Computed values

orthorhombic Al2As3Ga2P [Fmm2] by PET-OMat-S (machine-learned potential) => volume per atom 22.9 Å^3/atom
CuPd2 [I4/mmm] by EAM (force field) => volume per atom 13.9 Å^3/atom
monoclinic HgS2Se2Zn3 [Pm] by r2SCAN meta-GGA => volume per atom 22.6 Å^3/atom
orthorhombic C4Mo3Ti [Cmmm] by optB86b-vdW => volume per atom 10.2 Å^3/atom
A15 Nb3Pt by HSE03 => volume per atom 17.1 Å^3/atom; vs observed: volume 16.96 Å³/atom (diffraction)
Ba3Al2MoO9 [P-3m1], at 4 GPa by DFT (PBEsol) => volume per atom 11.9 Å^3/atom
rhombohedral AlIn3Se6 [R3], +0.75% equibiaxial strain in (0001) by SevenNet-0 (machine-learned potential) => volume per atom 25.5 Å^3/atom
tetragonal AgBiSr [I41md] by DFT (PBEsol) => volume per atom 30.4 Å^3/atom; vs observed: AgBiSr (P63/mmc): volume 29.10 Å³/atom (diffraction)
Ca4MgTe2S3 [Imm2] by HSE06 hybrid DFT => volume per atom 25.8 Å^3/atom
orthorhombic Cd2SSeTeZn [Imm2] by PET-OMAD-S+D3(BJ) (machine-learned potential) => volume per atom 25.9 Å^3/atom
Ge3S5Se [Cm] by r²SCAN+rVV10 => volume per atom 20.4 Å^3/atom
trigonal FIrS [P3m1], at p = 4 GPa by rVV10 => volume per atom 14.9 Å^3/atom
tetragonal AgCdCuSiTe4 [I-4], +1% equibiaxial strain in (110) by mBEEF => volume per atom 29.9 Å^3/atom
SbSBr [C2/m] by r²SCAN+D3(BJ) => volume per atom 27.2 Å^3/atom; vs observed: SbSBr (Pnma): volume 26.75 Å³/atom (diffraction)
monoclinic GaInSSe [C2/m] by DFT-LDA (remark: doubtful: it relaxed to a cell whose proportions differ from the given one's by over 8%) => volume per atom 22.5 Å^3/atom
hexagonal GaRhSc [P-6m2] by DFT-LDA => volume per atom 15.9 Å^3/atom